[PET-MAD-S 1.6 (machine-learned potential)] monoclinic Sn2Pb3S5 in C2/m, no. 12: V/N = 26.0 Å³ per atom
[hybrid DFT (HSE06)] trigonal GeSi3 in P3m1, no. 156: calculated E_gap = 0.92 eV
[DFT-PBEsol] cubic AlN in Fm-3m, no. 225: ε_∞ (isotropic average) = 5.087, directionally averaged long-wavelength refractive index = 2.255, extraordinary minus ordinary refractive index = 0.000; vs observed: AlN (P63mc): electronic permittivity = 4.6, refractive index = 2.2
[DFT-PBEsol] tetragonal NbInPb2O6 in P4/mmm, no. 123: calculated lowest direct bandgap = 1.596 eV
[PBE+D3(BJ)] orthorhombic GaB3N3P in Pmm2, no. 25: V/N = 11.6 Å³ per atom
[DFT-PBE] monoclinic Ga4P2AsSb in Cm, no. 8: arithmetic mean of the Voigt and Reuss shear moduli = 40.93 GPa, VRH Young's modulus = 100.6 GPa, Poisson's ratio ν_H in the Hill approximation = 0.229, theoretical Vickers hardness (H_v, empirical model) = 6.180 GPa, longitudinal wave velocity of the polycrystalline aggregate = 4.968 km/s, isotropic aggregate V_S = 2.945 km/s
[HSEsol] BN, sheet, -2.4% uniaxial strain along a shortest lattice vector: calculated E_gap = 5.72 eV
[DFT (r2SCAN)] hexagonal Ir2Si in P63/mmc, no. 194, at 10 GPa: V/N = 13.2 Å³ per atom
[DFT-PBEsol] CrSb in Pnma, at 10 GPa: V/N = 17.4 Å³ per atom; vs observed: CrSb (P63/mmc) at ambient pressure: volume = 19.88 Å³/atom (diffraction)
[GLLB-SC] GeF2 in Fm-3m: calculated E_gap = 6.18 eV
[DFT-PBEsol] CdO in Fm-3m: bulk modulus = 147 GPa; vs observed: bulk modulus = 140 GPa
[DFT-PBEsol] tetragonal Cs3RbBrICl2 in P4/mmm, no. 123: a-axis lattice constant = 7.183 angstrom, c-axis lattice parameter = 7.058 angstrom, theoretical density = 3.475 g/cm³, mean nearest-neighbour (NN) spacing = 3.529 angstrom
[DFT-PBEsol] chalcopyrite SnCdAs2: V/N = 28.0 Å³ per atom
[DFT-PBE] TiO2 in P3121, +1% uniaxial strain along [0001]: calculated E_gap = 3.36 eV; vs observed: unstrained TiO2 (phase not stated): band gap = 3.2 eV (pure)
[DFT (r2SCAN)] tetragonal BiLiCs2Cl6 in P4/mmm, no. 123 (remark: doubtful: it includes the strain energy of another functional's geometry): formation energy = -1.77 eV atom⁻¹
[DFT-PBEsol] fcc Co: V/N = 10.5 Å³ per atom; vs observed: volume = 11.17 Å³/atom (diffraction)